DFT results

Task: estimate the PBE0@PBE result for GaAlAs2 in Pmc21.
Answer: computed E_g 2.48 eV

Q: What does SevenNet-0+D3(BJ) (machine-learned potential) give for ordered GaSe0.25S0.75 in Cm, monoclinic?
A: The modulus of rigidity (Hill average) is 13.26 GPa, the VRH Young's modulus is 34.53 GPa and the Poisson's ratio (Voigt–Reuss–Hill average) is 0.302.

Q: What does DFT-PBEsol give for CaAl2Si2 in P-3m1, trigonal?
A: The volume per atom is 20.6 Å³/atom.
Experimentally, it has a volume of 21.11 Å³/atom (diffraction).

Task: estimate the DFT-PBEsol result for a (110) surface slab of MgO (approx. thickness 7 Å, Zn instead of the outermost Mg).
Answer: computed lowest direct bandgap 1.027 eV

Task: estimate the DFT-PBE result for the (100) surface of bct Sn in I4/mmm (10.9 Å film).
Answer: E_surf 0.36 J/m2
As measured, Sn (I41/amd) has a mean surface energy of 0.68 J/m² (solid at melting point).

Task: estimate the MACE-MPA-0 (machine-learned potential) result for ordered Hf0.75Zr0.25O2 in I-42m, tetragonal.
Answer: volume per atom 11.4 Å³/atom

Q: What does WC give for hcp Cu(0001) (4.1 Å thick) (remark: doubtful: it includes the strain energy of another functional's geometry)?
A: The E_surf is 1.53 J/m2.
Experimentally, Cu (fcc, Fm-3m) has a mean surface energy of 1.75 J/m².

Q: What does DFT (LDA) give for the (11-20) surface of HfSiC2 in R3m (8.3 Å film)?
A: The ionisation energy is 4.07 eV.